Calculated properties

When Zn7S4Se3 in R3m (R3m order with 29% unlike pairs) is calculated with SevenNet-0+D3(BJ) (machine-learned potential), the formation energy is -0.78 eV per atom.
When MoSiC₂ in R3m, no. 160 is calculated with DFT-PBEsol, the density of states within about 0.2 eV of the Fermi level is 0.394 states/eV per atom and the mean Fermi velocity is 3.127 10⁵ m/s.
We ran DFT-r2SCAN on ordered Sn₀.₁₂₅Si₀.₈₇₅ in P4̄3m, no. 215 and found that its bulk modulus is 86 GPa.
We ran DFT-PBEsol on a sheet of InGaTe2 and found that its lattice constant a is 4.153 Å, its mean distance to the nearest neighbour is 2.673 Å and its height between the outermost atoms is 5.285 Å.
When Nb2TiVS8 in Cm (+3% biaxial strain in the (001) plane, other dimensions held) is calculated with DFT-PBEsol, the mean distance to the nearest neighbour is 2.335 Å, the shortest distance from Ti to its first shell of neighbours is 2.276 Å and the longest distance from Ti to its first shell of neighbours is 2.528 Å.
When WZrAg₂S₆ in R3, no. 146 is calculated with MACE-MPA-0 (machine-learned potential) (remark: without LO-TO splitting), the highest zone-center phonon frequency is 413 cm⁻¹.
We ran rev-vdW-DF2 on ordered W₀.₂₅Mo₀.₇₅S₂ in Pmm2, no. 25 (remark: doubtful) and found that its mean electron effective mass is 0.70 electron masses.
We ran DFT-PBE on iron digermanide in P4/mmm, no. 123 and found that its density of states within about 0.2 eV of the Fermi level is 0.502 states/eV per atom, its mean Fermi velocity is 2.490 10⁵ m/s, its spin polarisation near the Fermi level is 39.37 % and its largest spin moment on one atom is 0.190 μB. Measurements on FeGe2 (I4/mcm) find an ordered moment of 1 μB (for Fe, 4.2 K, approximate).
When wurtzite AlN in P63mc is calculated with PET-OMat-S (machine-learned potential), the shear modulus (Hill average) is 124.5 GPa, the Young's modulus (Hill average) is 306.5 GPa, the elastic constant C11 is 376.0 GPa, the elastic constant C12 is 125.0 GPa, the elastic constant C13 is 85.89 GPa and the elastic constant C33 is 366.7 GPa. In the lab, it shows a shear modulus of 130 GPa, a Young's modulus of 300 GPa (ceramic, 95% purity, zero open porosity), a C11 of 410 GPa (wurtzite, 300 K), a C12 of 148.5 GPa (single crystal, 300 K), a C13 of 99 GPa (wurtzite, 298 K) and a C33 of 384.3 GPa (wurtzite).
We ran DFT (LDA) on a two-dimensional crystal of NbVS₄ (uniaxial strain ε_xx = +2%, x ∥ shortest lattice vector) and found that its density of states within about 0.2 eV of the Fermi level is 0.924 states/eV per atom and its largest spin moment on one atom is 0.001 μB.
We ran DFT-PBEsol on a sheet of PdTa2S3Se3 (+4.8% uniaxial strain in its plane, at right angles to a shortest lattice vector, other dimensions held) and found that its work function is 5.48 eV.
We ran DFT-HSE06 on CrWS₂Se₂ in P3m1, no. 156 (under biaxial strain of -3% in the (0001) plane, other dimensions fixed) and found that its calculated smallest direct gap is 1.264 eV.
When Sn₂Cu₂AgNi₃ in Pmm2, no. 25 is calculated with DFT (LDA), the density of states within about 0.2 eV of the Fermi level is 0.582 states/eV per atom.
When a two-dimensional crystal of GaSbSeTe₂ is calculated with DFT-PBEsol (remark: doubtful), the ionization potential is 5.09 eV.
When SnTiSr₂O₆ in P4/mmm, no. 123 (at a pressure of 16 GPa) is calculated with CHGNet 0.3.0+D3(BJ) (machine-learned potential), the volume is 11.8 Å³ per atom.
We ran DFT-PBEsol on BaSiCO in P3m1 and found that its volume is 15.9 Å³ per atom.
When titanium orthosilicate in Cmmm, no. 65 is calculated with DFT (LDA), the calculated band gap is 0.99 eV.
When Al₃InZn₂O₈ in R3̄m, no. 166 is calculated with HSE06@PBE, the calculated smallest direct gap is 4.698 eV.
When TiNi₂O₅ in C2/c, no. 15 is calculated with PBE+U, the largest spin moment on one atom is 1.470 μB.
When ZnHf2O5 in Cmcm is calculated with DFT-PBEsol (remark: doubtful), the hole mass (harmonic mean over directions) is 2.709 m_e.
We ran DFT-r2SCAN on a two-dimensional crystal of MoSSe and found that its calculated smallest direct gap is 1.844 eV.
When Ruddlesden-Popper Sr2SnO4 in I4/mmm (+2% biaxial strain in the (001) plane) is calculated with rigid-ion Morse (force field), the energy relative to the unstrained cell is 7.981 meV/atom and the mean in-plane stress, positive in tension is 4.066 GPa.
We ran PET-OMat-S (machine-learned potential) on NiAs-type VP in P63/mmc and found that its volume is 13.3 Å³ per atom. As measured, it has a volume of 13.62 Å³/atom (diffraction).
We ran DFT-PBEsol on Pt₃Se₄Te₂ in C2/m, no. 12 (at a pressure of 1.5 GPa) (remark: doubtful) and found that its density of states within about 0.2 eV of the Fermi level is 0.314 states/eV per atom.